We ran PBEsol on FeNbO4 (I-4m2) (remark: not the ground state; doubtful) and found that its N(E) within ~0.2 eV of E<sub>F</sub> is 0.189 states/eV per atom and its spin polarisation near the Fermi level is -24.41 %.

When hexagonal BaVSe<sub>3</sub> (P6<sub>3</sub>/mmc, #194) (+2% biaxial strain in the (0001) plane) is calculated with PBEsol, the N(E) within ~0.2 eV of E<sub>F</sub> is 0.844 states/eV per atom and the spin polarisation near the Fermi level is 76.04 %.

We ran PBEsol on niobium tungsten selenide (NbWSe<sub>4</sub>) (P-6m2, #187) (-3.6% biaxial strain in the (0001) plane, other dimensions held) and found that its N(E) within ~0.2 eV of E<sub>F</sub> is 0.524 states/eV per atom.

We ran r2SCAN on hafnium tantalum carbide (HfTaC) (P3m1, #156) and found that its N(E) within ~0.2 eV of E<sub>F</sub> is 0.855 states/eV per atom and its avg. Fermi velocity v<sub>F</sub> is 3.182 10⁵ m/s.

We ran PBEsol on NaS (Fm-3m) and found that its N(E) within ~0.2 eV of E<sub>F</sub> is 1.792 states/eV per atom, its avg. Fermi velocity v<sub>F</sub> is 2.117 10⁵ m/s and its ΔE relative to P63/mmc is 561.3 meV per atom.

When InGaNAs (R3m, #160) (+3.38% shear strain between [0001] and [1-100]) is calculated with r2SCAN+rVV10, the N(E) within ~0.2 eV of E<sub>F</sub> is 0.308 states/eV per atom.

When BaMn2As2 (I4/mmm) is calculated with SCAN (remark: not the ground state), the N(E) within ~0.2 eV of E<sub>F</sub> is 0.506 states/eV per atom, the spin polarisation near the Fermi level is -32.44 % and the largest local magnetic moment (spin contribution) is 2.455 μ_B. In the lab, BaMn2As2 (tetragonal ThCr2Si2-type, I4/mmm) shows an ordered moment of 3.88 μB (for Mn, 10 K, neutron powder diffraction).

When lanthanum ruthenium aluminum oxide (La<sub>2</sub>RuAlO<sub>6</sub>) (I4/m, #87) (-1.2% uniaxial strain along [001]) is calculated with PBE, the N(E) within ~0.2 eV of E<sub>F</sub> is 0.406 states/eV per atom, the spin polarisation near the Fermi level is -91.99 %, the largest local magnetic moment (spin contribution) is 0.549 μ_B, the E(ε) − E(0) is 1.177 meV per atom and the uniaxial stress (+ tensile, − compressive) is -2.984 GPa.

We ran PBE on titanium niobium silicide (TiNbSi<sub>4</sub>) (F222, #22) (-2.25% biaxial strain in the (001) plane, other dimensions held) and found that its N(E) within ~0.2 eV of E<sub>F</sub> is 0.257 states/eV per atom.

When a 2D slab of rhenium molybdenum sulfide (ReMoS<sub>4</sub>) (+1.6% uniaxial strain in its plane, at right angles to a shortest lattice vector, other dimensions held) is calculated with PBE+rVV10L, the N(E) within ~0.2 eV of E<sub>F</sub> is 0.495 states/eV per atom.

When Mo (molybdenum) (Fm-3m, #225) is calculated with PBE, the N(E) within ~0.2 eV of E<sub>F</sub> is 1.262 states/eV per atom and the avg. Fermi velocity v<sub>F</sub> is 5.397 10⁵ m/s.

We ran LDA on hexagonal close-packed niobium and found that its N(E) within ~0.2 eV of E<sub>F</sub> is 1.331 states/eV per atom and its energy relative to bcc is 314.3 meV per atom.

When Ag<sub>3</sub>Au<sub>3</sub>Sn<sub>2</sub> intermetallic (R-3m, #166) is calculated with LDA (VWN), the N(E) within ~0.2 eV of E<sub>F</sub> is 0.250 states/eV per atom.

When AlBP<sub>2</sub> (Pmma, #51) is calculated with LDA, the N(E) within ~0.2 eV of E<sub>F</sub> is 0.037 states/eV per atom.

When PtSbS<sub>3</sub> (C2/m, #12) is calculated with PBEsol, the N(E) within ~0.2 eV of E<sub>F</sub> is 0.322 states/eV per atom.

When a 2D slab of zinc palladium bromide (ZnPd<sub>5</sub>Br<sub>2</sub>) is calculated with WC, the N(E) within ~0.2 eV of E<sub>F</sub> is 0.818 states/eV per atom.

When CuCd intermetallic (Pm-3m, #221) (+1.5% biaxial strain in the (001) plane, other dimensions held) is calculated with optB88-vdW, the N(E) within ~0.2 eV of E<sub>F</sub> is 0.270 states/eV per atom, the avg. Fermi velocity v<sub>F</sub> is 14.14 10⁵ m/s, the E(ε) − E(0) is 4.177 meV per atom and the half-trace of the in-plane stress tensor (compression negative) is 2.604 GPa.

When PdNi3GeSi3 (Pm) is calculated with WC, the N(E) within ~0.2 eV of E<sub>F</sub> is 0.297 states/eV per atom.

When LuRhCo intermetallic (Imma, #74) (+3% biaxial strain in the (001) plane, other dimensions held) is calculated with PBEsol, the N(E) within ~0.2 eV of E<sub>F</sub> is 1.179 states/eV per atom, the spin polarisation near the Fermi level is -35.28 %, the largest local magnetic moment (spin contribution) is 1.339 μ_B, the E(ε) − E(0) is 24.70 meV per atom and the half-trace of the in-plane stress tensor (compression negative) is 7.723 GPa.

We ran PBE on calcium titanium chromium oxide (Ca<sub>2</sub>TiCrO<sub>6</sub>) (P4/mmm, #123) (at 4 GPa) and found that its N(E) within ~0.2 eV of E<sub>F</sub> is 0.303 states/eV per atom, its spin polarisation near the Fermi level is 98.60 % and its largest local magnetic moment (spin contribution) is 1.810 μ_B.

We ran PW91 on Pd (palladium) (-1% biaxial strain in the (001) plane) and found that its N(E) within ~0.2 eV of E<sub>F</sub> is 2.193 states/eV per atom, its avg. Fermi velocity v<sub>F</sub> is 2.751 10⁵ m/s, its E(ε) − E(0) is 1.131 meV per atom and its half-trace of the in-plane stress tensor (compression negative) is -1.237 GPa.

We ran PBEsol on rutile niobium dioxide and found that its N(E) within ~0.2 eV of E<sub>F</sub> is 0.518 states/eV per atom.

When Ti4SiGe3 (Cm) is calculated with PBE+rVV10L, the N(E) within ~0.2 eV of E<sub>F</sub> is 0.830 states/eV per atom.

We ran r2SCAN on ScAlCO (R3m) (at 20 GPa) (remark: doubtful) and found that its N(E) within ~0.2 eV of E<sub>F</sub> is 0.043 states/eV per atom.

When TiW intermetallic (Cmmm, #65) (+2.4% shear strain between [010] and [100]) is calculated with PBEsol, the N(E) within ~0.2 eV of E<sub>F</sub> is 1.352 states/eV per atom, the avg. Fermi velocity v<sub>F</sub> is 4.148 10⁵ m/s, the E(ε) − E(0) is 2.158 meV per atom and the shear stress τ is 1.877 GPa.

When niobium vanadium nitride (Nb<sub>4</sub>VN<sub>5</sub>) (P-6m2, #187) (+2% biaxial strain in the (0001) plane) is calculated with LDA, the N(E) within ~0.2 eV of E<sub>F</sub> is 0.166 states/eV per atom, the E(ε) − E(0) is 18.86 meV per atom and the half-trace of the in-plane stress tensor (compression negative) is 14.61 GPa.

We ran PBE on CuAl<sub>4</sub> intermetallic (I4/mmm, #139) and found that its N(E) within ~0.2 eV of E<sub>F</sub> is 0.344 states/eV per atom.

We ran PW91 on erbium niobium sulfide (ErNbS<sub>4</sub>) (I-4m2, #119) and found that its N(E) within ~0.2 eV of E<sub>F</sub> is 0.144 states/eV per atom.

When ZrTiSi2 (P21/m) (+1% biaxial strain in the (010) plane) is calculated with PBE+SOC, the N(E) within ~0.2 eV of E<sub>F</sub> is 0.330 states/eV per atom.

When potassium lanthanum niobium oxide (KLaNb<sub>2</sub>O<sub>6</sub>) (P4/mmm, #123) (+1.8% shear strain between [001] and [100]) is calculated with r2SCAN, the N(E) within ~0.2 eV of E<sub>F</sub> is 0.288 states/eV per atom, the E(ε) − E(0) is 0.866 meV per atom and the shear stress τ is 1.196 GPa.

We ran PBEsol on Zr<sub>2</sub>Ti<sub>2</sub>CoPt intermetallic (C2/m, #12) (-2% biaxial strain in the (100) plane) and found that its N(E) within ~0.2 eV of E<sub>F</sub> is 0.992 states/eV per atom, its E(ε) − E(0) is 9.992 meV per atom and its half-trace of the in-plane stress tensor (compression negative) is -4.713 GPa.

When beta-brass (CuZn) is calculated with PBE, the N(E) within ~0.2 eV of E<sub>F</sub> is 0.252 states/eV per atom, the avg. Fermi velocity v<sub>F</sub> is 12.84 10⁵ m/s, the Hill-averaged shear modulus G<sub>H</sub> is 32.65 GPa, the E<sub>VRH</sub> is 89.47 GPa, the second-order elastic constant C<sub>11</sub> is 122.3 GPa and the second-order elastic constant C<sub>12</sub> is 111.0 GPa. In the lab, it shows a shear modulus of 36.9 GPa (298 K, Hill average of single-crystal elastic constants, ultrasonic), a C11 of 127.9 GPa (beta-brass, single crystal, 298 K, ultrasonic pulsing) and a C12 of 109.7 GPa (experiment). In the lab, CuZn (bcc) shows a Young's modulus of 98.067 GPa (polycrystal).